crystal  space group  system  measured  method  remark  result
rhombohedral B2Y3  R-3m, rhombohedral  -  -  rVV10  -  energy of formation 0.13 eV/atom
cubic BaPbSr  F-43m, cubic  -  -  HSE06 hybrid DFT  -  energy of formation -0.62 eV/atom
rhombohedral AgRhS2  R-3m, rhombohedral  -  -  HSE06 hybrid DFT  -  theoretical band gap 1.74 eV
monoclinic AuLi5O4  C2/m, monoclinic  -  -  DFT (PBEsol)  -  static permittivity 8.1
trigonal AgC2N3  P3121  +2.25% shear strain between [0001] and [11-20]  -  r2SCAN meta-GGA  -  lowest optical phonon at the zone centre (negative if imaginary) 11.67 cm⁻¹; mean electronic relative permittivity 3.619; long-wavelength refractive index (mean over directions) 1.902
hexagonal Ga2Ir  P-62m, hexagonal  -  -  DFT (PBEsol)  without LO-TO splitting  top optical phonon 256 cm-1
BaMgRh2N2  P4/mmm  on the lattice of CaMgRh2N2  -  HSE12s  -  lowest optical phonon at the zone centre (negative if imaginary) -71.03 cm⁻¹
hexagonal molybdenum diarsenide (MoAs2)  P-6m2, hexagonal  -  MoAs2 (C2): volume = 16.77 Å³/atom (diffraction)  DFT (PBEsol)  -  volume 18.6 Å³/atom